Crystal & Space group & Theory & Plasma energy [eV] & rms electron group velocity at EF [×10⁵ m/s] & ρλ [×10⁻¹⁶ Ω m²] & Minimum plasma energy ħω_p [eV] & Maximum plasma energy ħω_p [eV] & ρ0λ along the best axis [×10⁻¹⁶ Ω m²] & measured \\
\hline
Ir3TaMg2 & Cmmm & r2SCAN & 2.86 & 5.31 & 36.1 & 1.89 & 3.25 & 28.1 & - \\
Ta5MnRu6 & Immm & r2SCAN & 3.75 & 3.36 & 13.9 & 3.56 & 4.10 & 11.5 & - \\
Sc5La & Cm & r2SCAN & 1.50 & 1.49 & 34.9 & 1.18 & 1.82 & 24.6 & - \\
Zn3Ag2Y2 & C2/m & r2SCAN & 3.83 & 4.87 & 18.2 & 3.16 & 4.34 & 15.0 & - \\
Pt3RuLa6 & P21/c & r2SCAN & 1.65 & 2.30 & 45.8 & 1.56 & 1.71 & 43.2 & - \\
ZnAu2SrGe & Imm2 & r2SCAN & 4.91 & 7.51 & 17.0 & 4.20 & 5.44 & 15.2 & - \\
SnRh4Mg2Ge & P4/mmm & r2SCAN & 4.35 & 5.29 & 17.5 & 4.29 & 4.37 & 16.9 & - \\
TiMnGa2 & P4/mmm & r2SCAN & 4.29 & 4.15 & 12.3 & 4.28 & 4.31 & 11.8 & - \\
Cu3P (copper(I) phosphide) & P63cm & r2SCAN & 2.07 & 5.42 & 69.2 & 2.03 & 2.14 & 66.7 & - \\
In2Pt9Y & P4/mmm & r2SCAN & 3.88 & 3.53 & 13.0 & 3.36 & 4.11 & 11.7 & - \\
Ni2MoSi2 & P4/mbm & r2SCAN & 2.85 & 5.65 & 34.7 & 2.18 & 3.85 & 19.7 & - \\
MnP-type WP & Pnma & r2SCAN & 3.66 & 4.44 & 17.3 & 2.78 & 4.18 & 13.2 & - \\
Al2Fe5 & R-3m & r2SCAN & 5.91 & 4.59 & 9.19 & 5.53 & 6.10 & 9.04 & - \\
Zr6C3ON2 & C2/m & r2SCAN & 4.86 & 6.80 & 14.9 & 4.18 & 5.68 & 11.4 & - \\
YMg4Cu & Pmma & r2SCAN & 3.88 & 5.03 & 17.8 & 3.03 & 4.73 & 13.5 & - \\
AgAu2Cd4 & R-3m & r2SCAN & 7.07 & 11.5 & 12.0 & 6.09 & 7.51 & 11.0 & - \\
AlLaSi & I-4m2 & r2SCAN & 1.77 & 4.10 & 70.3 & 1.72 & 1.79 & 66.8 & AlLaSi (I41md): plasma energy = 1.49 eV (single crystal, 295 K, infrared reflectivity) \\
GaZn5 & P-62m & r2SCAN & 8.11 & 12.9 & 10.3 & 7.21 & 9.67 & 8.02 & - \\
VNbSi & Pnma & r2SCAN & 3.12 & 3.83 & 20.1 & 2.70 & 3.41 & 16.9 & - \\
NiNbO4 & C2/m & r²SCAN+U & 1.06 & 1.58 & 73.5 & 0.53 & 1.31 & 52.5 & - \\
Ba3YNb2O9 & P-3m1 & r2SCAN & 1.96 & 3.71 & 48.2 & 0.71 & 2.35 & 33.7 & - \\
Zr4HfMg2 & Cmmm & r2SCAN & 3.43 & 3.19 & 15.7 & 2.28 & 4.00 & 11.7 & - \\
MgAg2ZnIn & P3m1 & r2SCAN & 6.64 & 11.6 & 13.2 & 6.61 & 6.65 & 12.9 & - \\
Ga6CuPd5 & Cmmm & r2SCAN & 6.28 & 9.01 & 11.6 & 5.76 & 6.53 & 10.9 & - \\
Fe2RbCl8 & C2/m & r²SCAN+U+rVV10 & 1.63 & 5.32 & 98.7 & 0.04 & 2.81 & 32.9 & - \\
Co4Zr4Si7 & I4/mmm & r2SCAN & 2.09 & 2.44 & 31.0 & 1.67 & 2.74 & 19.4 & - \\
Y2Rh2Ga & Immm & r2SCAN & 3.70 & 4.60 & 18.1 & 2.47 & 5.10 & 10.9 & - \\
Y4As3Te & P63/mmc & r²SCAN+rVV10 & 2.81 & 5.92 & 37.7 & 1.18 & 3.34 & 27.4 & - \\
Cu4Pd7Cr & C2/m & r2SCAN & 2.67 & 2.53 & 21.1 & 2.35 & 2.91 & 16.7 & - \\
V2Ru5Ir & Cm & r2SCAN & 4.65 & 3.61 & 8.93 & 4.39 & 4.92 & 8.75 & - \\
Ti5HfC4 & C2/m & r2SCAN & 2.14 & 2.01 & 25.9 & 1.64 & 2.76 & 17.4 & - \\
TiAl3 (titanium trialuminide) & I4/mmm & r2SCAN & 3.34 & 4.74 & 21.4 & 2.26 & 3.77 & 17.0 & - \\